formula  space group  case  measured  theory  remark  result
(001)-oriented C54-titanium disilicide surface  -  10.7 Å film  -  WC  doubtful: it includes the strain energy of another functional's geometry  surface energy σ 2.1 J m-2
ScInGa2Al4O12  P1  -  -  MACE-MPA-0 (machine-learned potential)  -  V/N 11 Å3/atom
Mo8MnCoPt2Ni4  I4/mmm  -  -  PBE+rVV10L  doubtful: it includes the strain energy of another functional's geometry  ΔEf -0.1 eV atom⁻¹
CsCl-type SrCd  -  -  -  WC  -  DOS near EF (about ±0.4 eV) 0.660 states/eV per atom
Fe3Co2Ni  P-3m1  Pt_Ni center, 1 in 6  -  PW91  doubtful: it includes the strain energy of another functional's geometry  energy of substitution -0.2 eV
(100)-oriented Al5PAs4 surface  I-4  17.8 Å film  -  HSE06@PBE  -  calculated minimum vertical band gap 1.069 eV
Cd2SnS2Se  I4mm  Al_Sn center, 1 in 5  -  GGA-PBEsol  -  energy of substitution -1.2 eV
SiP  -  As substituting for P (site 3 of 3) in a sheet, 1 in 18  -  GGA-PBE  -  unit-cell parameter a 3.544 angstrom; lattice parameter b 20.59 angstrom; distance between the outermost atomic planes 4.891 angstrom; average bond length at the dopant site (3 nearest neighbors) 2.391 angstrom; per-atom area change ΔA/A0 0.448 %
HfScW2VMo  Cm  -  -  PET-MAD-S 1.6 (machine-learned potential)  -  K0 162 GPa
α-chromia  -  Zn_Cr center, 1 in 16  -  r²SCAN  -  unit-cell parameter a 4.963 angstrom; c 13.63 angstrom; average bond length at the dopant site (6 nearest neighbors) 2.093 angstrom; relative change in volume per atom 0.073 %
Nb4CrN5  I4/mmm  (110) surface, 8.6 Å film  -  vdW-DF-cx  not the ground state  DOS near EF (about ±0.2 eV) 0.459 states/eV per atom; near-EF spin polarization 4.55 %; largest atomic spin magnetic moment 2.538 μB
Al2O3 (alumina)  -  (0001) thin film, about 13 Å thick  -  GGA-PBEsol  -  electron affinity (EA) 1.7 eV
Rh2Cu3Al5  Cm  (010) surface, 6.1 Å film  -  r²SCAN  doubtful: it includes the strain energy of another functional's geometry  surface energy σ 1.7 J m-2
Cu2Sb-type manganese aluminum germanide  -  -  band gap 0 eV (metallic, no gap)  r²SCAN  -  calculated energy band gap 0.0 eV
Mg3Al2O6  R3m  neutral V_Mg center (site 2 of 3), 44-atom cell  -  r²SCAN  -  total magnetic moment per cell 2 μB; largest atomic spin magnetic moment 0.499 μB
Hf2GeN4  Imma  -  -  PET-OMat-S+D3(BJ) (machine-learned potential)  doubtful: the cell and its end members may not have kept one structure  Ge3N4–Hf3N4 mixing energy (Fd-3m endmembers as reference) 168.0 meV per atom
Ni2MnGa  I4/mmm  (100) surface, 7.5 Å film  -  GGA-PBE  -  DOS near EF (about ±0.2 eV) 0.736 states/eV per atom; near-EF spin polarization -8.64 %; largest atomic spin magnetic moment 3.971 μB
(110)-oriented rock-salt magnesium oxide surface  -  8.9 Å film  MgO (Fm-3m): electron affinity 1 eV  DFT-LDA  -  electron affinity (EA) 2.9 eV
Ti2CS  P63/mmc  neutral Ti vacancy, 32-atom cell  -  GGA-PBEsol  -  DOS near EF (about ±0.4 eV) 0.321 states/eV per atom
AuGa  -  (001) thin film, about 10 Å thick, with Zn for the outermost Ga  -  GGA-PBE  -  nearest-neighbor distance averaged over all atoms 2.621 angstrom; distance between the outermost atomic planes 8.094 angstrom; nearest-neighbor distance between a substituted site and the rest of the film 2.573 angstrom
wulfenite (lead molybdate)  I41/a  (001) facet, 6.2 Å film  -  GGA-PBE  -  E_vac − E_VBM 7.2 eV
Cu2NiSn  P21/m  -  -  SevenNet-0 (machine-learned potential)  -  K0 128 GPa
HfSeS  Cm  -  -  rev-vdW-DF2  -  V/N 23 Å3/atom
(10-10)-oriented wurtzite zinc oxide surface  P63mc  11.2 Å film  electron affinity 4.6 eV ((10-10) face)  GGA-PBEsol  -  electron affinity (EA) 4.9 eV
chalcopyrite zinc germanium phosphide  I-42d  Sn_P center, 1 in 16  -  GGA-PBEsol  -  unit-cell parameter a 5.444 angstrom; c 10.87 angstrom; average bond length at the dopant site (4 nearest neighbors) 2.568 angstrom; relative change in volume per atom 2.158 %
(11-20)-oriented PbSiGe2 surface  R3m  8.3 Å film  -  PBEsol+D3(BJ)  doubtful  DOS near EF (about ±0.2 eV) 0.234 states/eV per atom
Mg3Cd  -  (111) thin film, about 8 Å thick, with Bi for the outermost Cd  -  DFT-LDA  -  nearest-neighbor distance averaged over all atoms 3.052 angstrom; distance between the outermost atomic planes 5.672 angstrom; nearest-neighbor distance between a substituted site and the rest of the film 3.085 angstrom
B1 calcium selenide  -  -  -  GGA-PBEsol  -  V/N 25 Å3/atom
In2Bi  P-6m2  neutral Bi-on-In antisite (14-fold site), 27-atom cell, Bi-rich  -  SevenNet-l3i5 (machine-learned potential)  -  formation enthalpy 0.1 eV
VN (vanadium nitride)  P63/mmc  O_N center, 25% O  -  PBEsol+U  -  DOS near EF (about ±0.4 eV) 0.465 states/eV per atom
Pt2Se3Te  P3m1  sheet, 2 layers  -  r²SCAN  -  DOS near EF (about ±0.2 eV) 0.217 states/eV per atom
(0001)-oriented Ni3Sn surface  P63/mmc  8.5 Å film  -  optB88-vdW  doubtful  DOS near EF (about ±0.2 eV) 0.962 states/eV per atom